Computed values

* Cu2Ag (P4/nmm, No. 129): DFT (PBEsol) (remark: doubtful: the cell is unstable against strain in DFT) elastic stiffness constant C11 133.2 GPa, elastic stiffness constant C12 136.3 GPa, elastic stiffness constant C13 111.4 GPa, elastic stiffness constant C33 199.1 GPa, elastic stiffness constant C44 -31.71 GPa
* Ba3SiO5 (P-43m, No. 215): MACE-MPA-0 (machine-learned potential) cell volume per atom 19.1 Å³ per atom [observed: Ba3SiO5 (I4/mcm): volume = 16.62 Å³/atom (diffraction)]
* CdAlSbSe (R3m, No. 160), ε_biax = -3.6% in the (0001) plane: PBEsol on HSE06 bands+SOC isotropically averaged electron mobility μ_e at 300 K 1219 cm²/Vs, 300 K electron mobility averaged within the strain plane 1077 cm²/Vs, 300 K electron mobility, perpendicular to the plane of strain 1502 cm²/Vs, 300 K hole mobility μ_p, avg. over crystal directions 306.7 cm²/Vs, average μ_h in the strain plane at 300 K 430.4 cm²/Vs, μ_p normal to the strained plane at 300 K 59.41 cm²/Vs
* ordered Ge0.625Si0.375 (R3m, No. 160), uniaxial [11-20] strain of +2.4%: HSEsol cell volume per atom 21.6 Å³ per atom
* Ca2Rh3Pd (R-3m, No. 166): PET-OMat-S (machine-learned potential) formation energy -0.47 eV per atom
* cubic perovskite CsMgCl3: DFT (r2SCAN) highest Gamma-point phonon wavenumber of the calculated cell 272.6 cm^-1
* geikielite (MgTiO3) (R-3), +1% biaxial strain in the (11-20) plane: DFT (r2SCAN) (remark: without LO-TO splitting) top zone-centre optical mode 710 cm^-1 [observed: unstrained MgTiO3 (R-3): highest zone-centre phonon = 714 cm⁻¹ (powder, 293 K, Raman spectroscopy)]
* Ba2FeTaO6 (Fm-3m): DFT (PBEsol) (remark: not the ground state) cell volume per atom 13.2 Å³ per atom
* InGa3P4 (P-43m), on the lattice of InGa3As4: PET-OMat-S+D3(BJ) (machine-learned potential) (remark: without LO-TO splitting) top zone-centre optical mode 314 cm^-1
* TaIrGe (F-43m): DFT (r2SCAN) crystal density 13.82 g cm⁻³, mean distance to the closest neighbouring atom 2.591 Å, lattice parameter a 5.984 Å, avg. NN distance at the Ge site (4 neighbors) 2.591 Å [observed: a = 5.966 Å (cubic half-Heusler (LiAlSi-type), powder XRD)]
* InGa5P4As2 (P3m1, No. 156): DFT (PBEsol) (remark: without LO-TO splitting) top zone-centre optical mode 371 cm^-1
* Zn3Ta2O8 (Cmce): DFT (PBEsol) static dielectric constant κ 11.3
* LaVO4 (I41/a, No. 88): hybrid DFT (HSE06) crystal density 5.250 g cm⁻³, mean distance to the closest neighbouring atom 1.840 Å, lattice parameter a 5.185 Å, unit-cell parameter c 11.95 Å, average bond length from La to its 8 closest atoms 2.525 Å
* ordered Mg0.75Hg0.25Te (P-43m, No. 215), under 4 GPa pressure: RS-DDH+SOC computed min. direct gap 2.066 eV
* YZr2Al (P4/mmm, No. 123): DFT (LDA) (remark: doubtful) mean Fermi velocity ⟨v_F⟩ 2.264 10⁵ m/s
* VNb2 (Cmmm, No. 65): DFT (r2SCAN) DOS within ~0.2 eV of E_F 1.602 states/eV per atom
* NaCl-type MgTe, under 2 GPa pressure: PET-OMat-S (machine-learned potential) directionally averaged lattice thermal conductivity κ_L at 300 K 6.369 W/m-K, Tr(κ_L)/3 at 300 K with zero isotopic mass variance 6.523 W/m-K
* SrMg2H6 (P4/mmm, No. 123), under 4 GPa pressure: DFT (PBEsol) cell volume per atom 11.6 Å³ per atom
* YGa3Al2N6 (P-4m2, No. 115): PET-OMAD-S (machine-learned potential) formation energy -0.97 eV per atom
* ordered Hf1.5Ti0.5Pd (P4mm, No. 99), ε_biax = -1.6% in the (001) plane: HSE12s DOS within ~0.2 eV of E_F 0.575 states/eV per atom, E(ε) − E(0) 5.673 meV per atom, average in-plane normal stress (+ tensile, − compressive) -2.928 GPa
* KHf2N3 (P-3m1, No. 164): DFT (r2SCAN) cell volume per atom 13.8 Å³ per atom
* CaCl4 (P-1, No. 2), lattice fixed to that of SrCl4: DFT (r2SCAN) static dielectric constant κ 9.6
* TaRhCo (P63/mmc, No. 194): PET-OMat-S (machine-learned potential) cell volume per atom 14.0 Å³ per atom
* Ga4N3Sb (P3m1, No. 156), lattice fixed to that of Ga4N3As: DFT (r2SCAN) DOS within ~0.2 eV of E_F 0.285 states/eV per atom